Calculated properties

We ran AM05 on Cu2FeAl (Fm-3m) (remark: not the ground state) and found that its N(E) within ~0.2 eV of EF is 1.146 states/eV per atom, its Fermi velocity averaged over the Fermi surface is 2.430 10⁵ m/s, its spin polarisation in the vicinity of the Fermi level is -72.88 % and its maximum site-projected spin moment is 2.500 μB. We ran r2SCAN on NbPt (P2/m, no. 10) and found that its enthalpy of formation is -0.72 eV atom⁻¹. We ran PBE0@PBE on InF3 (R-3c, no. 167) ((0001) biaxial strain, ε∥ = -3%, ε⊥ = 0) and found that its calculated lowest direct bandgap is 7.276 eV. Measurements on unstrained InF3 (R-3c) find a band gap of 8.2 eV. When MnIrO4 (P2/m, no. 10) (+1% (100) biaxial strain) is calculated with rVV10, the N(E) within ~0.2 eV of EF is 0.471 states/eV per atom, the spin polarisation in the vicinity of the Fermi level is 44.92 %, the maximum site-projected spin moment is 2.651 μB, the strain energy per atom is 2.265 meV atom⁻¹ and the average in-plane stress (tensile positive) is 3.121 GPa. When Fe3Pd3Mn2 (Pmmm) (+1.6% biaxial strain in the (001) plane) is calculated with PET-OMat-S (machine-learned potential) (remark: not the ground state), the mean atomic volume is 14.2 Å³ per atom. We ran PBEsol on ordered In0.25Ga0.75As0.75Sb0.25 (R3m, no. 160) and found that its N(E) within ~0.2 eV of EF is 0.093 states/eV per atom. When TiCr2S6 (C2/m, no. 12) (+0.75% [010] uniaxial strain) is calculated with LDA, the calculated bandgap is 0.00 eV. We ran r2SCAN on Ba3Sc2HfO9 (P-3m1) (-0.5% biaxial strain in the (0001) plane) and found that its mean atomic volume is 14.5 Å³ per atom. When UPd2Ge2 (I4/mmm) is calculated with r2SCAN, the N(E) within ~0.4 eV of EF is 0.912 states/eV per atom and the maximum site-projected spin moment is 2.534 μB. Experiment gives it an ordered moment of 1.97 μB (powder, for U, 4.2 K, neutron diffraction). We ran r2SCAN on CaLa2O4 (Cmcm, no. 63) and found that its enthalpy of formation is -3.45 eV atom⁻¹. When K2BaMnV2O8 (P-3m1, no. 164) (+1% (11-20) biaxial strain) is calculated with r2SCAN (remark: doubtful), the hole conductivity effective mass (directional harmonic mean) is 8.223 mₑ. We ran PBEsol+SOC on URhSn5 (P4/mmm, no. 123) and found that its N(E) within ~0.2 eV of EF is 1.175 states/eV per atom, its maximum site-projected spin moment is 1.700 μB and its magnitude of the largest atomic orbital magnetic moment is 2.155 μB. When ordered Ga0.8Al0.2As (I-4, no. 82) (+1% (001) biaxial strain) is calculated with MACE-MPA-0 (machine-learned potential) (remark: without LO-TO splitting), the highest optical phonon frequency at Γ is 321 cm-1. When SbOI (P4/nmm) is calculated with PET-OMat-S+D3(BJ) (machine-learned potential), the mean atomic volume is 22.4 Å³ per atom. When NaSrRhF6 (P312, no. 149) is calculated with PET-MAD-S 1.6 (machine-learned potential), the bulk elastic modulus is 57 GPa. When Tl2YBiS4 (P2/m, no. 10) is calculated with AM05, the enthalpy of formation is -0.98 eV atom⁻¹. When Mo4Co3Ir (Pmm2, no. 25) (under 6 GPa pressure) is calculated with r2SCAN, the N(E) within ~0.2 eV of EF is 0.875 states/eV per atom. We ran r²SCAN+D3(BJ) on CsMg3CdSb3 (Pmm2) and found that its calculated lowest direct bandgap is 1.004 eV. When Mg3Nb6O11 (P-3m1, no. 164) (+0.75% (10-10) biaxial strain) is calculated with PBEsol, the mean atomic volume is 11.8 Å³ per atom. Experiment gives unstrained Mg3Nb6O11 (P-3m1) a volume of 11.80 Å³/atom (diffraction). We ran PBEsol+DMFT on Cr4ZrSe8 (P-3m1, no. 164) and found that its highest long-lived on-site d-electron moment in the paramagnetic (PM) phase is 3.037 μB and its max. d-shell μ_inst is 3.304 μB. When Mo2CoAl3 (R-3m) (on the lattice of Ta2CoAl3) is calculated with PBEsol, the calculated bandgap is 0.00 eV. When TlAlW2O8 (P-3m1, no. 164) is calculated with MACE-MPA-0 (machine-learned potential), the elastic stiffness constant C44 is 17.75 GPa, the Poisson's ratio (Hill) is 0.206, the vL (polycrystal) is 3.486 km s⁻¹, the S-wave velocity of the polycrystalline material is 2.122 km s⁻¹ and the θD from the mean sound velocity is 268.5 K. When Ti3Nb3Pt2 (Pmm2) is calculated with PBEsol, the mean atomic volume is 16.2 Å³ per atom. When In2Al4As5Sb (P3m1, no. 156) is calculated with SCAN+rVV10, the effective mass of electrons is 0.07 mₑ.